Calculated properties

Br₂Cl₄HfK₂ (I4/m, no. 87)
functional: HSE06 hybrid DFT
theoretical minimum direct band gap: 5.049 eV

CoCrNb (Imma, no. 74), under an applied pressure of 12 GPa
functional: DFT (PBEsol)
min. optical phonon freq. at Γ (imag. as negative): 133.3 1/cm

CdRhRuSn (F-43m, no. 216)
functional: DFT (PBEsol)
bulk elastic modulus: 186 GPa

Ta3Ti2CN4 (P3m1)
functional: DFT (PBEsol)
vt (polycrystal): 4.062 km s⁻¹
Debye temperature (elastic): 615.4 K

Mn3WB8 (Fmmm)
functional: DFT (PBEsol)
theoretical VBM–CBM gap: 0.00 eV

PtSbTe (Pmn2₁, no. 31)
functional: PET-OMat-S (machine-learned potential)
remark: without LO-TO splitting
ω_max(Γ): 178 1/cm

AcBaGaO₄ (I4mm, no. 107)
functional: AM05
direction-averaged optical dielectric constant: 4.668
directionally averaged long-wavelength refractive index: 2.160

Sc2AgSi2 (P4/mbm)
functional: MS0
density of electronic states g(E) within roughly 0.2 eV on either side of the Fermi level: 0.435 states/eV per atom

CdMgMo₂N₄ (P-3m1, no. 164)
functional: r2SCAN meta-GGA
density of electronic states g(E) within roughly 0.2 eV on either side of the Fermi level: 0.051 states/eV per atom

Tl2H2I3Br (Fmm2)
functional: HSE06 hybrid DFT
cell length a: 8.580 Å
lattice constant b: 11.30 Å
unit cell dimension c: 11.31 Å
ρ: 5.279 g/cm3
average nearest-neighbor distance ⟨dNN⟩: 2.253 Å
shortest H–neighbor distance in the first coordination shell: 1.522 Å

SrSnTe2 (R-3m)
functional: r2SCAN meta-GGA
min. optical phonon freq. at Γ (imag. as negative): 46.98 1/cm

Sc2SnO5 (Cmc21)
functional: HSE06 hybrid DFT
formation enthalpy: -2.83 eV per atom

Ir₅Si (Cmmm, no. 65), in the unit cell of Co₅Si
functional: DFT (PBEsol)
average nearest-neighbor distance ⟨dNN⟩: 2.415 Å
average nearest-neighbor distance at the 12-coordinate Ir site: 2.445 Å

MgCdS2 (P-4m2), -3.6% biaxial strain in the (001) plane, other dimensions held
functional: BLYP
strain energy: 25.48 meV atom⁻¹
average in-plane normal stress (+ tensile, − compressive): -4.541 GPa

Br₅CuLi₄ (R3m, no. 160)
functional: vdW-DF-cx
theoretical minimum direct band gap: 1.905 eV

NbRu₃TaTi (P4mm, no. 99)
functional: r2SCAN meta-GGA
cell length a: 3.067 Å
unit cell dimension c: 9.792 Å
ρ: 11.27 g/cm3
average nearest-neighbor distance ⟨dNN⟩: 2.668 Å

InLiP (P-3m1, no. 164)
functional: PBEsol+D3(BJ)
formation enthalpy: -0.42 eV per atom

LiYAuGa (F-43m)
functional: HSE06 hybrid DFT
V/N: 19.7 Å^3/atom

CSi₅ (P-6m2, no. 187)
functional: PET-OMAD-S (machine-learned potential)
remark: without LO-TO splitting
ω_max(Γ): 724 1/cm

C₂WZr (P-6, no. 174)
functional: MS-PBEl
theoretical VBM–CBM gap: 0.00 eV

NbRh (P4/mmm)
functional: HSE06 hybrid DFT
remark: without LO-TO splitting
ω_max(Γ): 224 1/cm

K₅PS (P4/mmm, no. 123)
functional: SOGGA
V/N: 31.3 Å^3/atom

InTa₃ (P4/mmm, no. 123)
functional: r2SCAN meta-GGA
ρλ product along [001]: 25.39 10⁻¹⁶ Ω m²

CuAgGeS2Te (Cm), +3% biaxial strain in the (010) plane
functional: N12
theoretical minimum direct band gap: 0.320 eV

CN₂Ta₃ (Amm2, no. 38)
functional: PET-OMat-S (machine-learned potential)
V/N: 11.7 Å^3/atom

BFe₂ (C2/m, no. 12)
functional: HSE06 hybrid DFT
density of electronic states g(E) within roughly 0.2 eV on either side of the Fermi level: 0.300 states/eV per atom
electron spin polarization in an energy window around EF: 1.97 %
maximum spin magnetic moment on a single atom: 2.968 μB
measured: BFe2 (tetragonal CuAl2-type, I4/mcm): ordered moment 1.9 μB (for Fe)

Mg2HgZn2Se5 (R3m)
functional: HSE06 hybrid DFT
remark: without LO-TO splitting
ω_max(Γ): 322 1/cm

BPd₂ (P6₃/mmc, no. 194)
functional: r2SCAN meta-GGA
ρ: 9.937 g/cm3
average nearest-neighbor distance ⟨dNN⟩: 2.165 Å
cell length a: 2.906 Å
unit cell dimension c: 10.22 Å
average nearest-neighbor distance at the 3-coordinate Pd site: 2.165 Å
measured: BPd2 (orthorhombic, Pnnm): density 9.93 g/cm³ (theoretical density from lattice)

Cd₂SeTe₃Zn₂ (P3m1, no. 156)
functional: Stillinger-Weber (force field)
bulk elastic modulus: 51 GPa

GeNa₂S₃SeZn (Cm, no. 8), in the unit cell of Na₂ZnSnSeS₃
functional: HSE06 hybrid DFT
theoretical minimum direct band gap: 2.228 eV

CNNbW (Amm2, no. 38)
functional: DFT (PBEsol)
density of electronic states g(E) within roughly 0.2 eV on either side of the Fermi level: 0.131 states/eV per atom

ordered Zr₀.₅Ti₀.₅S₃ (Pm, no. 6)
functional: PET-OMAD-S+D3(BJ) (machine-learned potential)
formation enthalpy: -1.33 eV per atom